Calculated properties

formula & space group & system & method & remark & computed VBM–CBM gap [eV] & observed \\
\hline
ordered Li$_2$HfSi$_{0.5}$Ge$_{0.5}$O$_5$ & P$\bar{4}$m2, #115 & - & HSEsol & - & 6.4 & - \\
Fe3Co4 & R-3m & - & PBEsol & - & 0.0 & - \\
niobium nitride (NbN) & Fm$\bar{3}$m, #225 & at 10 GPa & rev-vdW-DF2 & - & 0.0 & NbN (Fm-3m) at ambient pressure: band gap 0 eV (a metal, no gap) \\
MoSeTe & P$\bar{6}$m2, #187 & +3% shear strain between [11-20] and [0001] & rVV10 & - & 0.5 & - \\
alpha-silicon nitride & - & +2.4% uniaxial strain along [0001] & PBE & - & 4.8 & unstrained Si3N4 (P31c): optical gap 5.6 eV (powder, diffuse reflectance edge) \\
ordered HfS$_{0.5}$SeTe$_{0.5}$ & Cm, #8 & -1.2% uniaxial strain along [001] & PBE+D3(BJ) & - & 0.0 & - \\
TiNb$_2$N$_3$ & C2/m, #12 & -3.6% biaxial strain in the (001) plane & r2SCAN+D3(BJ) & - & 0.0 & - \\
lead hafnate (PbHfO$_3$) & P4mm, #99 & - & optB88-vdW & - & 2.4 & PbHfO3 (perovskite, Pbam): band gap 3.4 eV (optical measurement) \\
Al5P3As2 & I-4m2 & -2.25% biaxial strain in the (110) plane & HSEsol & - & 1.9 & - \\
TiCo$_2$Al & P4/mmm, #123 & -0.8% uniaxial strain along [001] & PBEsol & - & 0.0 & - \\
CrPtS$_4$ & P2/m, #10 & +1.5% uniaxial strain along [001] & PBE & - & 0.0 & - \\
Sr$_2$Ca$_2$As$_2$O & Cmm2, #35 & -1% biaxial strain in the (100) plane & r²SCAN & - & 1.5 & - \\
Ag3CuAu8 & C222 & - & PBE & - & 0.0 & - \\
Nb$_2$PtCu & P4/mmm, #123 & - & PBE & - & 0.0 & - \\
LiCoF$_4$ & P2$_1$/c, #14 & spins ferromagnetic & HSEsol & - & 3.8 & - \\
In3AlGa2N6 & P31m & -1.5% uniaxial strain along [0001] & PBE0@PBE & - & 2.4 & - \\
GaB4As5 & R3m & - & GFN1-xTB (tight binding) & - & 0.0 & - \\
ZrSnS$_2$Se$_2$ & P3m1, #156 & - & optB88-vdW & - & 0.6 & - \\
YPb$_2$TaO$_6$ & P4/mmm, #123 & at 12 GPa & RPBE & - & 1.5 & - \\
Na$_2$CoGaO$_4$ & C2/m, #12 & +2.4% uniaxial strain along [010] & HSE03 & - & 4.0 & - \\
SnPtSe$_4$ & - & 2D form & PBE & - & 0.9 & - \\
ordered Al$_{0.5}$Ga$_{0.5}$P$_{0.75}$As$_{0.25}$ & Pm, #6 & - & PBE & doubtful: the k-points may have missed a band edge, or a crossing of bands & 1.2 & - \\
Mg2Cd2Se3Te & P3m1 & +3.6% biaxial strain in the (0001) plane & PBE0 & - & 2.5 & - \\
Li$_2$NbBiO$_6$ & R$\bar{3}$, #148 & - & HSE06@PBE & - & 2.7 & - \\
RuNbO4 & Cmmm & +1.2% uniaxial strain along [010] & PBEsol & - & 0.0 & - \\
Mg3Cd3SeTe5 & P3m1 & +2.4% biaxial strain in the (10-10) plane & r²SCAN & - & 1.0 & - \\
ZrBeSi & P6$_3$/mmc, #194 & - & HSE06 & - & 0.0 & - \\
Ga$_3$Al$_3$N$_5$Sb & Cm, #8 & - & PBE+D4 & - & 0.0 & - \\
NaLiTa2O6 & R3 & - & PBEsol & - & 3.3 & - \\
bct tin & I4/mmm, #139 & - & PBE+rVV10L & - & 0.0 & Sn (α, Fd-3m): band gap 0.0 eV (300 K) \\
YGa3Al4N8 & Cm & - & r²SCAN & - & 2.8 & - \\
ordered GaP$_{0.25}$As$_{0.75}$ & R3m, #160 & +1% biaxial strain in the (0001) plane & PBE0 & - & 1.7 & GaP0.25As0.75 (alloy, F-43m): band gap 1.72 eV (film, photoluminescence) \\